First-principles data

At the Boltzmann equation in the hybrid HSE06 level, ZnCN2 in I-42d, #122 (temperature: 300) shows an average lattice thermal conductivity at 300 K from the Boltzmann transport equation (HSE06) of 7.58 W m⁻¹ K⁻¹, a lattice contribution to the thermal conductivity at 300 K, minimized over direction (Boltzmann equation, HSE06 hybrid functional) of 7.37 W m⁻¹ K⁻¹, a max/min LTC anisotropy at 300 K (DFT-HSE06 + BTE) of 1.09, a mean frequency-normalised phonon linewidth at 300 K from HSE06 Boltzmann transport of 1.94 % and an off-diagonal fraction κOD/κL at 300 K from phonon Boltzmann transport at the HSE06 level of 4.03 %.

At the r2SCAN level, TaNb12In3 in Fm-3, #202 shows a theoretical Eg of 0.00 eV.

At the r2SCAN+rVV10 level, the (103) surface plane of SrRhBi2 in Immm, #71 shows a surface energy γ of 0.63 J/m².

At the rev-vdW-DF2 level, Rb2CN2 in C2/m shows a total magnetic moment per atom of 0.00 Bohr magnetons per atom.

At the PBE0, of the electrons alone, at long wavelengths level, BaCu2O2 in I41/amd shows a birefringence of 0.013 and a refractive index n of 2.159.

According to Boltzmann equation in r2SCAN+rVV10, Mg3CdSe4 in P-43m has an off-diagonal share of the lattice thermal conductivity at 300 K from r2SCAN Boltzmann transport of 1.50 %, a r2SCAN Boltzmann-transport lattice thermal conductivity anisotropy (highest/lowest direction) at 300 K of 1.00, a smallest principal value of the lattice thermal conductivity tensor at 300 K from the Boltzmann transport equation with r²SCAN of 8.50 W m⁻¹ K⁻¹, an average phonon linewidth-to-frequency ratio at 300 K from the Boltzmann transport equation with r2SCAN of 0.84 % and a directionally averaged lattice thermal conductivity κL at 300 K from the r2SCAN phonon BTE of 8.50 W m⁻¹ K⁻¹.

According to r2SCAN, LuScO3 in P6_3cm, #185 has a modulus of elasticity in shear of 77 GPa and a Young's modulus of elasticity of 200 GPa.

At the r2SCAN+rVV10 level, CaSe in F-43m shows a frequency of the lowest Γ-point optical mode of 210 1/cm, a wavenumber of the highest vibrational mode at the Brillouin zone center with TO–LO splitting of 268 1/cm and an average frequency of the IR-active modes of 210 1/cm.

At the r2SCAN+U level, Na2Ni3O5 in P-1 shows an average volume per atom of 9.6 Å3/atom.

At the HSE06 level, Ba2ZnTeO6 in Fm-3m shows a theoretical Eg of 2.67 eV. In the lab, Ba2ZnTeO6 (12-layer polytype, R-3m) shows a band gap of 3.52 eV (powder, UV-visible absorption).

According to harmonic phonons (r2SCAN, with PBEsol+U's Born charges), Ag2CrF8 in P-1, #2 has a min ω_opt(Γ) (r2SCAN, < 0 if imaginary) of 64 1/cm, a r2SCAN frequency of the highest-lying Γ phonon before the LO-TO correction of 702 1/cm, a lowest phonon frequency at cell-doubling wave vectors from r2SCAN (negative values denote imaginary modes) of 6 1/cm, a r2SCAN most negative phonon frequency (0 if no imaginary modes) of 0 1/cm, a r²SCAN maximum phonon frequency ω_max of 742 1/cm and a r²SCAN mean phonon frequency of 270 1/cm.

According to r2SCAN+rVV10, Sr4Ta2O9 in P-3c1 has a mass density of 6.28 g cm⁻³, an E_hull (compound itself excluded from the hull) of 51 meV/atom and a cohesive energy of 6.62 eV per atom.